{"formula": "trigonal ordered Ba₀.₅Ca₀.₅AgAs", "sg": "P3̄m1", "case": "+1% equibiaxial strain in (112̄0)", "xc": "LDA+SOC", "volume [Å³/atom]": 23.3}
{"formula": "YAu4Ag2", "sg": "I4/mmm", "xc": "WC", "volume [Å³/atom]": 19.0}
{"formula": "CsRbLi2I4", "sg": "Imm2", "case": "+2% biaxial strain in the (100) plane", "xc": "DFT (PBEsol)", "volume [Å³/atom]": 40.7}
{"formula": "CrFe5Ir2N2", "sg": "I4/mmm", "xc": "DFT (PBEsol)", "remark": "doubtful", "volume [Å³/atom]": 10.6}
{"formula": "trigonal ordered Mg₀.₇₅Zn₀.₂₅O", "sg": "P3m1", "case": "ε_[0001] = -2%, uniaxial", "xc": "rigid-ion Morse (force field)", "volume [Å³/atom]": 11.9}
{"formula": "orthorhombic GaAlNSb", "sg": "Pmn2₁", "xc": "MACE-MPA-0 (machine-learned potential)", "remark": "doubtful: it relaxed to a cell whose proportions differ from the given one's by over 8%", "volume [Å³/atom]": 19.9}
{"formula": "Lu3CuO6", "sg": "P-1", "case": "+1% uniaxial strain along [100]", "xc": "DFT (r2SCAN)", "volume [Å³/atom]": 12.2}
{"formula": "Ta2NbVS8", "sg": "Pmm2", "xc": "rVV10", "volume [Å³/atom]": 19.7}
{"formula": "tetragonal TiNbWAl", "sg": "P4mm", "case": "pressurized to 7.5 GPa", "xc": "PET-MAD-S 1.6 (machine-learned potential)", "volume [Å³/atom]": 15.7}
{"formula": "trigonal In₃NAs₂", "sg": "P3m1", "xc": "r²SCAN+D3(BJ)+SOC", "volume [Å³/atom]": 23.5}
{"formula": "tetragonal ordered K₂Se₀.₅Te₀.₅", "sg": "P4/mmm", "xc": "DFT (r2SCAN)", "volume [Å³/atom]": 41.7}
{"formula": "rhombohedral ordered ZnSi₀.₅Ge₀.₅Se₃", "sg": "R3", "xc": "HSE06+D3(BJ)", "volume [Å³/atom]": 20.7}
{"formula": "rhombohedral MgHfN₂", "sg": "R3̄m", "xc": "DFT (PBEsol)", "volume [Å³/atom]": 11.0}
{"formula": "Sn6Se2Te3S", "sg": "C2", "xc": "rev-vdW-DF2", "volume [Å³/atom]": 31.1}
{"formula": "orthorhombic IrNi", "sg": "Pmmn", "xc": "AM05", "volume [Å³/atom]": 12.3}
{"formula": "monoclinic Sr₂V₂O₇ (strontium pyrovanadate)", "sg": "C2/m", "experiment": "Sr2V2O7 (P41): volume = 14.50 Å³/atom (diffraction)", "xc": "rev-vdW-DF2", "volume [Å³/atom]": 16.5}